Calculated properties

In experiments on CsGeI3 (R3m), the band gap is 1.6 eV. DFT-LDA gives CsGeI3 in R3m (remark: doubtful) a calculated lowest direct bandgap of 0.148 eV. r2SCAN meta-GGA gives Mg2ZnO3 in P63/mmc a calculated lowest direct bandgap of 3.129 eV. HSE06@PBE gives BaClBr in P4/nmm a calculated lowest direct bandgap of 5.553 eV. Experiment gives In2Ge2O7 (C2/m) at ambient pressure a band gap of 4.43 eV. HSE06@PBE gives thortveitite-type In2Ge2O7 in C2/m (at 2.5 GPa) a calculated lowest direct bandgap of 3.602 eV. AM05 gives Sr2H2ClBr in P4mm a calculated lowest direct bandgap of 3.835 eV. DFT (PBEsol) gives ordered Cd₀.₂₅Zn₀.₇₅Te in P3m1 (+1.2% biaxial strain in the (0001) plane) a calculated lowest direct bandgap of 0.879 eV. DFT (PBEsol) predicts that ordered Hf₀.₂₅Zr₀.₂₅Ti₀.₅O₂ in P2 (+1.5% uniaxial strain along [010]) has a calculated lowest direct bandgap of 3.141 eV. HSE06@PBE gives NaLiNb2O6 in R3 (+2.25% shear strain between [0001] and [1-100]) a calculated lowest direct bandgap of 5.054 eV.